Computed values

compound & space group & case & functional & remark & atomic volume [Å³ per atom] & expt. \\
\hline
Sr$_2$OI$_2$ & Ibam & biaxially strained by +2% in the (100) plane & r²SCAN & - & 32.4 & unstrained Sr2OI2 (Ibam): volume 31.09 Å³/atom (173 K, diffraction) \\
half-Heusler TiPtGe & F-43m & at 10 GPa & HSE12s & - & 16.4 & - \\
B19 TiPt & Pmma & +1% biaxial strain in the (001) plane & EAM (force field) & - & 16.4 & unstrained TiPt (Pm-3m): volume 16.26 Å³/atom (diffraction) \\
LaPdSi & P$\bar{6}$m2 & uniaxially strained by +2.4% along [1$\bar{1}$00] & HISS+SOC & - & 22.6 & - \\
Mg$_2$ZnCdIn$_2$ & P$\bar{4}$m2 & - & r2SCAN+D4 & - & 23.0 & - \\
RhAg$_5$ & P4/mmm & - & r2SCAN+rVV10 & - & 16.3 & - \\
HfZnAl2 & Cmmm & - & r2SCAN+rVV10 & - & 16.2 & - \\
Sn$_2$PbSi$_5$ & P$\bar{4}$2m & - & vdW-DF3-opt1 & - & 25.8 & - \\
NaAg$_4$Br$_5$ & I4/mmm & biaxially strained by -1.6% in the (001) plane & GGA-PBEsol & - & 22.9 & - \\
Cu2B2SSe3 & C2 & - & GGA-PBEsol & - & 15.8 & - \\
InGa$_2$P$_3$ & I$\bar{4}$m2 & biaxially strained by +2.4% in the (001) plane & PET-OMat-S (machine-learned potential) & - & 23.2 & - \\
MoTaV$_2$Ge$_2$ & P4mm & - & PET-OMAD-S (machine-learned potential) & - & 14.6 & - \\
AuBS$_2$ & P2$_1$ & - & GGA-PBEsol & - & 17.4 & - \\
tantalum tetrafluoride (TaF$_4$) & I4/mmm & biaxially strained by -1% in the (001) plane & DFT-LDA & - & 11.8 & - \\
KRhSe2 & R3m & - & r²SCAN & - & 23.0 & - \\
TiCu$_4$Al & F$\bar{4}$3m & - & DFT-LDA & - & 12.5 & - \\
Ga$_4$SnAs$_2$Se & I$\bar{4}$2m & - & PET-MAD-S 1.6 (machine-learned potential) & - & 24.9 & - \\
NbVO5 & Pmn21 & - & HSE06+D3(BJ) & - & 12.8 & - \\
K$_2$Li$_2$SeTe & P4mm & uniaxially strained by -1.2% along [110] & HSE & - & 27.0 & - \\
Ag2Pd2SnSb & P4mm & - & HSE & - & 18.8 & - \\
lithium orthovanadate (Li$_3$VO$_4$) & I$\bar{4}$2m & - & GGA-PBEsol & - & 10.5 & Li3VO4 (Pmn21): volume 10.65 Å³/atom (diffraction) \\
ZrVW & P4/nmm & - & GGA-PBEsol & - & 16.7 & - \\
La$_2$AuZnSi$_2$ & P$\bar{6}$m2 & - & GGA-PBEsol & - & 22.4 & - \\
pyrite-type PtP2 & Pa-3 & - & HISS+SOC & - & 15.2 & volume 15.40 Å³/atom (diffraction) \\
MgZrTiO$_5$ & Cmc2$_1$ & at 4 gigapascals & rigid-ion Morse (force field) & - & 12.4 & - \\
LaAu$_2$Cd & Fm$\bar{3}$m & - & GGA-PBEsol & - & 22.3 & - \\
ScPdAg & P63/mmc & - & GGA-PBEsol & - & 17.2 & - \\
Zr$_2$CrFe$_3$ & R$\bar{3}$m & - & GGA-PBEsol & not the ground state & 13.7 & - \\
Mg$_3$Zn$_2$O$_5$ & I4/mmm & - & DFT-LDA & - & 9.2 & - \\
barium aluminum tantalate (Ba$_2$AlTaO$_6$) & Fm$\bar{3}$m & - & GGA-PBEsol & - & 12.5 & - \\
NbPt2 & Immm & - & WC & - & 15.6 & volume 15.60 Å³/atom (diffraction) \\
monoclinic InK₂RbCl₄ & P2/m, No. 10 & -1.5% biaxial strain in the (001) plane & GGA-PBEsol & - & 31.3 & - \\